Formula & Symmetry & System & Functional & Ratio of coherences' conductivity κC to total lattice thermal conductivity at room temperature (Boltzmann equation, machine-learned force field) [%] & Fractional four-phonon scattering rate Γ4/Γ_tot of heat-carrying phonons at room temperature from the Boltzmann transport equation (BTE) using an ML interatomic potential [%] & κ-weighted median phonon MFP (MLIP, BTE, 300 K) [nm] & κL along a at room temperature (MLIP, BTE) [W/m-K] & Lattice thermal conductivity κb at room temperature from BTE calculations with an ML potential [W/m-K] & c-axis phonon thermal conductivity κph at room temperature (Boltzmann transport equation, MLFF) [W/m-K] & lab value \\
\hline
AgZnGaTe₃ & Cm, no. 8 & temperature: 300, grain: 20 & Boltzmann equation in PET-MAD, on a structure that the potential relaxed and DFT didn't & 1.72 & 19.5 & 114.1 & 3.74 & 3.82 & 3.59 & - \\
In6S7 & P21/m & temperature: 300 & Boltzmann equation in PET-MAD, on a structure that the potential relaxed and DFT didn't & 33.42 & 12.6 & 4.8 & 0.60 & 1.33 & 0.53 & - \\
CuInSe₂ (copper indium selenide) & I-42d, no. 122 & temperature: 300 & Boltzmann equation in PET-MAD, on a structure that the potential relaxed and DFT didn't & 2.37 & 20.6 & 192.3 & 6.10 & 6.10 & 6.05 & thermal conductivity 0.086 W/(cm K) (chalcopyrite), thermal conductivity 0.086 W/(cm K) (273 K) \\
ordered Hg₀.₇₅Zn₀.₂₅Te & I-42m, no. 121 & temperature: 300 & Boltzmann equation in PET-MAD, on a structure that the potential relaxed and DFT didn't & 7.52 & 34.6 & 95.6 & 1.08 & 1.08 & 1.02 & - \\
Cu5V2O10 & P-1 & temperature: 300 & Boltzmann equation in PET-OMat, on a structure that the potential relaxed and DFT didn't & 22.39 & 15.0 & 7.2 & 2.31 & 1.18 & 2.17 & - \\
AlSe (aluminium monoselenide) & P6₃/mmc, no. 194 & temperature: 300 & Boltzmann equation in PET-MAD, on a structure that the potential relaxed and DFT didn't & 0.00 & 9.0 & 149.0 & 41.69 & 41.69 & 1.17 & - \\
CoSb₂ (cobalt diantimonide) & P2₁/c, no. 14 & temperature: 300 & Boltzmann equation in PET-MAD, on a structure that the potential relaxed and DFT didn't & 0.93 & 3.3 & 97.3 & 13.34 & 14.35 & 14.12 & - \\
AgAlTe₂ (silver aluminium telluride) & I-42d, no. 122 & temperature: 300 & Boltzmann equation in PET-MAD, on a structure that the potential relaxed and DFT didn't & 3.29 & 22.3 & 79.4 & 2.43 & 2.43 & 2.25 & - \\
MgZn₂Se₃ & Imm2, no. 44 & temperature: 300 & Boltzmann equation in PET-MAD, on a structure that the potential relaxed and DFT didn't & 0.63 & 14.1 & 157.7 & 14.21 & 15.82 & 14.62 & MgZn2Se3 (alloy, P63mc): thermal conductivity 2.287 W/(m K) (295 K, photopyroelectric calorimetry) \\
ZnV₂O₆ (zinc metavanadate) & C2/c, no. 15 & temperature: 300 & Boltzmann equation in PET-MAD, on a structure that the potential relaxed and DFT didn't & 25.32 & 18.3 & 3.9 & 1.64 & 1.95 & 2.94 & - \\
LiNbO2 & P63/mmc & temperature: 300 & Boltzmann equation in PET-MAD, on a structure that the potential relaxed and DFT didn't & 1.28 & 11.4 & 16.8 & 17.64 & 17.64 & 5.07 & - \\
Sc4C3 & I-43d & temperature: 300 & Boltzmann equation in PET-MAD, on a structure that the potential relaxed and DFT didn't & 7.53 & 9.3 & 20.1 & 10.87 & 10.87 & 10.87 & - \\
Ca₂Ti₃O₈ & C2/m, no. 12 & temperature: 300, grain: 20 & Boltzmann equation in PET-MAD, on a structure that the potential relaxed and DFT didn't & 24.77 & 16.3 & 9.9 & 2.83 & 3.64 & 3.87 & - \\
LuYO2S & P3m1 & temperature: 300 & Boltzmann equation in PET-MAD, on a structure that the potential relaxed and DFT didn't & 0.73 & 4.2 & 50.2 & 13.79 & 13.79 & 9.19 & - \\
ordered GaSe₀.₇₅S₀.₂₅ & P2₁/m, no. 11 & temperature: 300 & Boltzmann equation in PET-MAD, on a structure that the potential relaxed and DFT didn't & 0.00 & 7.0 & 139.7 & 23.58 & 25.38 & 1.54 & - \\
Mn₃Ga₄P₆O₂₄ & P-1, no. 2 & temperature: 300 & Boltzmann equation in PET-OMat, on a structure that the potential relaxed and DFT didn't & 36.59 & 8.8 & 5.5 & 1.69 & 1.30 & 0.99 & - \\
ZnO & F-43m & temperature: 300 & Boltzmann equation in PET-MAD, on a structure that the potential relaxed and DFT didn't & 1.51 & 14.9 & 144.1 & 65.69 & 65.69 & 65.69 & ZnO (P63mc): thermal conductivity 54 W/(m K) (single crystal, along c, 300 K); ZnO (wurtzite, P63mc): thermal conductivity 60 W/(m K) (in the basal plane) \\
MgGeO₃ (magnesium metagermanate) & C2/c, no. 15 & temperature: 300 & Boltzmann equation in PET-MAD, on a structure that the potential relaxed and DFT didn't & 3.95 & 2.7 & 61.2 & 10.12 & 9.22 & 16.96 & - \\
MgGa2O4 & P4122 & temperature: 300, grain: 50 & Boltzmann equation in PET-MAD, on a structure that the potential relaxed and DFT didn't & 2.26 & 2.0 & 175.0 & 24.78 & 24.78 & 26.24 & MgGa2O4 (spinel, Fd-3m): thermal conductivity 16.26 W/(m K) (single crystal, 298 K) \\
BeAl₂SiN₄ & Pc, no. 7 & temperature: 300 & Boltzmann equation in PET-MAD, on a structure that the potential relaxed and DFT didn't & 0.19 & 1.4 & 219.8 & 115.43 & 99.67 & 106.04 & - \\
scheelite-type SrMoO4 & I41/a & temperature: 300 & Boltzmann equation in PET-MAD, on a structure that the potential relaxed and DFT didn't & 7.34 & 9.4 & 15.2 & 4.07 & 4.07 & 3.17 & thermal conductivity 4.04 W/(m K) (in the basal plane, 295 K, quoted from Flournoy and Brixner 1965), thermal conductivity 4.2 W/(m K) (tetragonal, single crystal, along c, 300 K) \\
Sc₄SnGe₂O₁₂ & P-1, no. 2 & temperature: 300, grain: 20 & Boltzmann equation in PET-MAD, on a structure that the potential relaxed and DFT didn't & 23.93 & 6.0 & 12.2 & 3.02 & 3.85 & 2.91 & - \\
RbLaS₂ & R-3m, no. 166 & temperature: 300 & Boltzmann equation in PET-OMat, on a structure that the potential relaxed and DFT didn't & 3.16 & 13.9 & 18.3 & 3.10 & 3.10 & 1.60 & - \\
AgGaO₂ (silver gallate) & R-3m, no. 166 & temperature: 300 & Boltzmann equation in PET-MAD, on a structure that the potential relaxed and DFT didn't & 1.00 & 13.0 & 41.5 & 19.54 & 19.54 & 26.00 & - \\
Ca₂AsI & R-3m, no. 166 & temperature: 300 & Boltzmann equation in PET-MAD, on a structure that the potential relaxed and DFT didn't & 3.48 & 15.0 & 8.6 & 2.31 & 2.31 & 1.34 & - \\
AgGaTe₂ (silver gallium ditelluride) & I-42d, no. 122 & temperature: 300 & Boltzmann equation in PET-MAD, on a structure that the potential relaxed and DFT didn't & 3.44 & 22.5 & 97.0 & 2.38 & 2.38 & 2.29 & thermal conductivity 1 W/(m K) (chalcopyrite, 300 K) \\
Ca3WO6 & R-3 & temperature: 300 & Boltzmann equation in PET-MAD, on a structure that the potential relaxed and DFT didn't & 7.14 & 3.3 & 54.1 & 6.40 & 6.40 & 6.17 & - \\
BaLuYO₄ & P2₁/c, no. 14 & temperature: 300 & Boltzmann equation in PET-MAD, on a structure that the potential relaxed and DFT didn't & 11.01 & 3.1 & 53.4 & 6.65 & 3.56 & 4.31 & - \\
SrLaAl₃O₇ & P2₁, no. 4 & temperature: 300 & Boltzmann equation in PET-MAD, on a structure that the potential relaxed and DFT didn't & 18.43 & 4.7 & 43.5 & 2.78 & 3.24 & 2.70 & - \\
orthorhombic germanium(II) sulfide & Pnma, no. 62 & temperature: 300 & Boltzmann equation in PET-OMAD, on a structure that the potential relaxed and DFT didn't & 4.00 & 11.0 & 12.4 & 1.48 & 5.71 & 2.17 & thermal conductivity 2 W/(m K) (single crystal, 298 K, approximate) \\
Ca2In2S5 & P-3m1 & temperature: 300 & Boltzmann equation in PET-MAD, on a structure that the potential relaxed and DFT didn't & 1.75 & 10.5 & 43.0 & 11.17 & 11.17 & 1.08 & - \\
Sr2Si5N8 & Pmn21 & temperature: 300 & Boltzmann equation in PET-MAD, on a structure that the potential relaxed and DFT didn't & 15.81 & 8.9 & 4.4 & 4.73 & 3.52 & 3.57 & - \\